{"formula": "CuPdAg4", "sg": "C2/m", "xc": "HSE06", "atomic volume [A^3/atom]": 16.3}
{"formula": "GaAlAsSb", "sg": "Pmc2_1", "case": "+0.5% biaxial strain in the (100) plane", "xc": "SCAN0", "atomic volume [A^3/atom]": 25.5}
{"formula": "Ga2AlPN2", "sg": "Imm2", "xc": "PET-OMAD-S (machine-learned potential)", "atomic volume [A^3/atom]": 13.7}
{"formula": "Ni5AuSn6", "sg": "R-3", "case": "-2.25% biaxial strain in the (0001) plane", "xc": "r2SCAN", "atomic volume [A^3/atom]": 17.5}
{"formula": "AuPO4", "sg": "C2/c", "xc": "PBEsol", "atomic volume [A^3/atom]": 14.4}
{"formula": "SnSe2", "sg": "I-42d", "case": "-3% uniaxial strain along [110]", "xc": "HSE06", "atomic volume [A^3/atom]": 32.9, "measured": "unstrained SnSe2 (P-3m1): volume = 25.73 Å³/atom (diffraction)"}
{"formula": "Cd6HfO8", "sg": "Fm-3m", "xc": "HISS", "atomic volume [A^3/atom]": 13.6}
{"formula": "In2Ga2AsP2Sb", "sg": "P2", "case": "at 2 GPa", "xc": "SevenNet-l3i5 (machine-learned potential)", "atomic volume [A^3/atom]": 25.6}
{"formula": "Y6Pd2LiZn3", "sg": "I4mm", "xc": "GAM", "atomic volume [A^3/atom]": 23.6}
{"formula": "ordered ZnS0.8Te0.2", "sg": "R3m", "case": "at 4.5 GPa", "xc": "r²SCAN+SOC", "atomic volume [A^3/atom]": 20.1}
{"formula": "InGa3AlN5", "sg": "R3m", "case": "-1.6% biaxial strain in the (0001) plane", "xc": "PET-OMat-S (machine-learned potential)", "atomic volume [A^3/atom]": 12.0}
{"formula": "In2AlN3", "sg": "P3m1", "case": "-3% biaxial strain in the (0001) plane", "xc": "PET-MAD-S 1.6 (machine-learned potential)", "atomic volume [A^3/atom]": 13.2}
{"formula": "WAl", "sg": "Fd-3m", "xc": "r²SCAN+D3(BJ)-ATM", "atomic volume [A^3/atom]": 14.9}
{"formula": "ZrSe2S6", "sg": "C2/m", "xc": "rVV10", "atomic volume [A^3/atom]": 22.8}
{"formula": "AgCuZnSiSe4", "sg": "I-4", "xc": "LDA", "atomic volume [A^3/atom]": 21.5}
{"formula": "Nb2RhSi2", "sg": "P4/mbm", "xc": "r²SCAN+D3(BJ)-ATM", "atomic volume [A^3/atom]": 14.8}
{"formula": "MoSbAs", "sg": "C2/m", "xc": "HSE06", "atomic volume [A^3/atom]": 19.1}
{"formula": "Ga3AlPAs3", "sg": "Pmm2", "case": "-0.75% uniaxial strain along [010]", "xc": "LDA", "atomic volume [A^3/atom]": 21.7}
{"formula": "Rb5NaO2Te", "sg": "P4/mmm", "xc": "HISS", "atomic volume [A^3/atom]": 35.2}
{"formula": "Pd7Cd", "sg": "Fm-3m", "xc": "HISS", "atomic volume [A^3/atom]": 15.4}
{"formula": "YSc2InN4", "sg": "P4mm", "case": "+1.5% biaxial strain in the (001) plane", "xc": "MS0", "atomic volume [A^3/atom]": 12.9}
{"formula": "ScGaCu2O4", "sg": "P-6m2", "case": "2 + 2 superlattice", "xc": "PET-MAD-S 1.6 (machine-learned potential)", "atomic volume [A^3/atom]": 11.8}
{"formula": "HfZrPtS6", "sg": "P3m1", "case": "+1.5% biaxial strain in the (0001) plane", "xc": "r²SCAN+D3(BJ)", "atomic volume [A^3/atom]": 21.6}
{"formula": "ScMg3AlO6", "sg": "R3m", "xc": "rigid-ion Morse (force field)", "atomic volume [A^3/atom]": 11.2}